Q: What does r2SCAN give for gallium antimonide-I?
A: The atomic volume is 28.9 Å^3/atom.

Q: What does PBEsol give for Mn2NiLiSb2 (#160)?
A: The atomic volume is 17.3 Å^3/atom.

Q: What does PBE give for Pt5Pd3Si8 (Pm) (at 4.5 GPa)?
A: The atomic volume is 14.9 Å^3/atom.

Q: What does MACE-MPA-0 (machine-learned potential) give for Ge3Si3N8 (P31c) (+1% biaxial strain in the (0001) plane)?
A: The atomic volume is 11.8 Å^3/atom.

Q: What does r2SCAN give for half-Heusler CaAuBi?
A: The atomic volume is 27.6 Å^3/atom.
As measured, it has a volume of 26.80 Å³/atom (diffraction).

Q: What does PET-OMat-S+D3(BJ) (machine-learned potential) give for WMoTe4 (Cm) (at 2 GPa)?
A: The atomic volume is 23.5 Å^3/atom.

Q: What does SevenNet-l3i5 (machine-learned potential) give for zinc silicon nitride (ZnSiN2) (#166) (-1% isotropic strain within the (0001) plane)?
A: The atomic volume is 8.7 Å^3/atom.

Task: estimate the PBEsol result for SnSi2O6 (#21) (external pressure of 2 GPa).
Answer: atomic volume 15.8 Å^3/atom

Q: What does PBE give for AgHgAsS3 (#9) (+0.5% isotropic strain within the (001) plane)?
A: The atomic volume is 23.8 Å^3/atom.
Experiment gives unstrained AgHgAsS3 (Cc) a volume of 21.86 Å³/atom (diffraction).

Task: estimate the PBEsol result for AlW3 (#166).
Answer: atomic volume 15.5 Å^3/atom

Q: What does LDA give for W3Pt (#221)?
A: The atomic volume is 15.1 Å^3/atom.

Q: What does PBE give for Dy5Ni2Cd4 (#55)?
A: The atomic volume is 23.2 Å^3/atom.

Q: What does PET-MAD-S 1.6 (machine-learned potential) give for TlGaBi2 (#123) (remark: doubtful: it relaxed to a cell whose proportions differ from the given one's by over 8%)?
A: The atomic volume is 28.5 Å^3/atom.

Task: estimate the Stillinger-Weber (force field) result for Cd3Se2Te (P3m1).
Answer: atomic volume 29.7 Å^3/atom

Task: estimate the PW91 result for wurtzite gallium arsenide (#186) (+1.5% [0001] uniaxial strain).
Answer: atomic volume 24.0 Å^3/atom
In experiments on unstrained GaAs (F-43m), the volume is 22.59 Å³/atom (diffraction).

Q: What does MACE-MPA-0 (machine-learned potential) give for Sn (Pm-3m)?
A: The atomic volume is 29.2 Å^3/atom.
In experiments on Sn (I41/amd), the volume is 27.05 Å³/atom (diffraction).

Task: estimate the CHGNet 0.3.0 (machine-learned potential) result for MnP-type iron arsenide.
Answer: atomic volume 13.3 Å^3/atom
Experimentally, it has a volume of 13.82 Å³/atom (diffraction).

Task: estimate the rev-vdW-DF2 result for ordered W0.75Mo0.25Se1.25Te0.75 (#156).
Answer: atomic volume 22.3 Å^3/atom

Q: What does PBE give for Rb2ScAgBr6 (#123) (P4/mmm-type order, 67% pairs of dissimilar atoms)?
A: The atomic volume is 34.3 Å^3/atom.

Task: estimate the WC result for tin antimonide (SnSb) (#123) (+0.75% [110] uniaxial strain).
Answer: atomic volume 28.9 Å^3/atom
As measured, unstrained SnSb (Fm-3m) has a volume of 28.79 Å³/atom (diffraction).

Task: estimate the PBEsol result for Ta3Ru2 (#123) (-1% isotropic strain within the (100) plane).
Answer: atomic volume 15.9 Å^3/atom

Task: estimate the MACE-MPA-0 (machine-learned potential) result for Pr2NiTiO6 (Fm-3m) (at 12 GPa).
Answer: atomic volume 11.4 Å^3/atom

Task: estimate the revPBE result for rutile tungsten dioxide.
Answer: atomic volume 11.4 Å^3/atom
Experimentally, WO2 (P21/c) has a volume of 11.09 Å³/atom (diffraction).

Task: estimate the RPBE result for Heusler NbRu2Al.
Answer: atomic volume 15.0 Å^3/atom
Experimentally, it has a volume of 14.43 Å³/atom (diffraction).

Q: What does LDA give for LaCaAlTiO6 (#216)?
A: The atomic volume is 10.7 Å^3/atom.

Task: estimate the PBE+D3 result for InGaAlAs3 (#156).
Answer: atomic volume 25.1 Å^3/atom

Task: estimate the MACE-MPA-0 (machine-learned potential) result for TiWCo4 (#216).
Answer: atomic volume 12.2 Å^3/atom

Task: estimate the PBE result for ordered Zr0.4Ti0.6N (#139) (+0.75% isotropic strain within the (001) plane).
Answer: atomic volume 10.9 Å^3/atom

Task: estimate the LDA result for Al3CuS3Te2 (#189).
Answer: atomic volume 26.8 Å^3/atom

Q: What does r2SCAN give for Hf3TiB4 (Cmmm) (at 6 GPa)?
A: The atomic volume is 13.0 Å^3/atom.

Task: estimate the PBE result for AuCu2Sn3 (#8) (-0.75% isotropic strain within the (001) plane).
Answer: atomic volume 20.8 Å^3/atom

Task: estimate the PBE+D3(BJ) result for VSnSe4 (#10) (+1.2% [001] uniaxial strain).
Answer: atomic volume 22.5 Å^3/atom